Simulation summary

formula & symmetry & case & theory & remark & V/N [A^3/atom] & expt. \\
\hline
Cd4 Hg1 S3 Te2 & R3m & - & GGA-PBEsol & - & 28.4 & - \\
Al1 Ir1 & Pm & - & HSE & - & 14.1 & - \\
Cu2 In1 Sb2 Sn1 & R3m & - & HISS & doubtful: it relaxed to a cell whose proportions differ from the given one's by over 8% & 22.9 & - \\
BaSrO2 & Pbcm & 2 + 2 superlattice & WC & - & 18.2 & - \\
C1 In1 Y2 & R3̄m & - & SG4 & - & 22.1 & - \\
Mg1 S1 & R3m & - & DFT-LDA & - & 22.4 & Mg1 S1 (Fm-3m): volume 17.61 Å³/atom (diffraction) \\
TiGeO4 & I-4m2 & +2% biaxial strain in the (001) plane & PET-OMAD-S (machine-learned potential) & - & 11.2 & - \\
Li6YLuP4 & C2/m & - & PET-OMAD-S (machine-learned potential) & - & 15.4 & - \\
MoSi2-type Ti₂Pd & I4/mmm & - & rMS-RPBEl & - & 16.1 & volume 16.00 Å³/atom (diffraction) \\
Rb3Cu2I5 & Immm & - & r²SCAN & - & 37.5 & - \\
Al4 Co5 Pb1 & P4/mmm & - & AM05 & - & 12.3 & - \\
In1 La3 S6 & R3 & - & GGA-PBEsol & - & 26.7 & In1 La3 S6 (P21212): volume 24.05 Å³/atom (diffraction) \\
VClBr3 & Pmn21 & at 3 GPa & r²SCAN+D3(BJ) & - & 26.8 & - \\
chalcopyrite AgTlSe2 & I-42d & - & PET-MAD-S 1.6 (machine-learned potential) & - & 29.1 & AgTlSe2 (P-31m): volume 28.01 Å³/atom (diffraction) \\
Ag2 Se2 Sr1 & I4/mmm & - & GGA-PBEsol & - & 22.6 & - \\
ZrTaAlC & P63mc & - & r²SCAN & - & 15.6 & - \\
CoNiCu & I4mm & - & HSE & - & 11.6 & - \\
I5 Rb2 S1 Ta1 & I4mm & - & r²SCAN & - & 40.9 & - \\
Cu2 Hf1 & P6/mmm & - & r²SCAN+SOC & - & 14.8 & - \\
Sb4 Sc7 Zr1 & I4̄2m & - & r²SCAN+SOC & - & 23.2 & - \\
Ge1 Pb6 Sn1 & P3m1 & - & r²SCAN & - & 38.5 & - \\
Al4 N1 P3 & Amm2 & under an applied pressure of 8 GPa & GFN1-xTB (tight binding) & - & 17.7 & - \\
F6 Ni1 Pd1 & R3̄ & - & PBE0 & - & 12.2 & - \\
Ge1 Si1 & Pmma & under an applied pressure of 2 GPa & SevenNet-l3i5 (machine-learned potential) & - & 21.4 & - \\